Computed values

Ni2Pt2Al (C2/m) / SG4 / cell volume per atom 12.9 Å³ per atom
LiCuSe (P-6m2) / GGA-PBEsol / cell volume per atom 17.5 Å³ per atom
alpha-AuO2F6, at 3 GPa / rVV10 / cell volume per atom 12.0 Å³ per atom; vs experimental value: AuO2F6 (P-1) at ambient pressure: volume = 13.27 Å³/atom (diffraction)
zinc-blende BeSe (F-43m) / PET-OMat-S (machine-learned potential) / cell volume per atom 17.4 Å³ per atom
FeCo2InGa3 (C2/m) / r2SCAN meta-GGA (remark: doubtful) / cell volume per atom 14.4 Å³ per atom
MgTi (Cmme) / DFT-LDA / cell volume per atom 18.2 Å³ per atom
Rh3PtGa2 (P2/m), under biaxial strain of +2% in the (001) plane / r2SCAN meta-GGA / cell volume per atom 14.3 Å³ per atom
PbSn3Te4 (Cmmm) / revTPSS / cell volume per atom 32.3 Å³ per atom
Sn3Pt2S8Se2 (P3m1), uniaxial strain ε = -0.5% along [11-20] / HSE06+D3(BJ) / cell volume per atom 20.5 Å³ per atom
Ga4AsPSb2 (I-4), uniaxial strain ε = +1% along [100] / r2SCAN meta-GGA / cell volume per atom 25.0 Å³ per atom
CsCuO2 (Cmcm) / TM / cell volume per atom 21.6 Å³ per atom; vs experimental value: volume = 21.59 Å³/atom (diffraction)
Pd4PtAg4 (I4/mmm), uniaxial strain ε = +2% along [001] / r2SCAN meta-GGA / cell volume per atom 15.9 Å³ per atom
SrNiCu2 (R3m) / PET-OMat-S (machine-learned potential) / cell volume per atom 19.4 Å³ per atom
SrPtSeO6 (P312) / GGA-PBEsol / cell volume per atom 13.2 Å³ per atom
HgPbS (P3m1) / r2SCAN meta-GGA (remark: doubtful: it relaxed to a cell whose proportions differ from the given one's by over 8%) / cell volume per atom 29.3 Å³ per atom
BeAg2SnTe4 (I-4) / MACE-MPA-0 (machine-learned potential) / cell volume per atom 31.0 Å³ per atom
gamma-TiAl (P4/mmm) / rMS-RPBEl / cell volume per atom 16.3 Å³ per atom
Zr3SSe5 (P3m1) / HSE06+D3(BJ) / cell volume per atom 23.3 Å³ per atom
Ni4NbV3 (I4/mmm) / SevenNet-0 (machine-learned potential) / cell volume per atom 12.6 Å³ per atom
CaPtAs (P-6m2) / r2SCAN meta-GGA / cell volume per atom 21.3 Å³ per atom
BaWAs3 (C2/m), at 4.5 GPa / PET-OMAD-S (machine-learned potential) / cell volume per atom 25.6 Å³ per atom
TiPd2Zn (I4/mmm) / GGA-PBEsol (remark: doubtful: it relaxed to a cell whose proportions differ from the given one's by over 8%) / cell volume per atom 14.3 Å³ per atom
ZnO (F-43m), uniaxial strain ε = -0.8% along [110] / GGA-PBEsol / cell volume per atom 11.8 Å³ per atom; vs experimental value: unstrained ZnO (P63mc): volume = 11.90 Å³/atom (293 K, diffraction)
SbGaSSe2 (R3m) / rVV10 / cell volume per atom 26.8 Å³ per atom